Computed values

## Co6Fe3Si3O16 (No. 5)
r²SCAN results
theoretical bandgap energy: 0.61 eV

## FeOBr (Pmmn)
r²SCAN results
theoretical bandgap energy: 1.28 eV

## fergusonite lanthanum orthoniobate
HSE06 results
theoretical bandgap energy: 5.37 eV
experiment: band gap 4.35 eV (monoclinic fergusonite, powder, UV-vis diffuse reflectance)

## AgCdSi3As5 (No. 1)
r²SCAN results
theoretical bandgap energy: 0.77 eV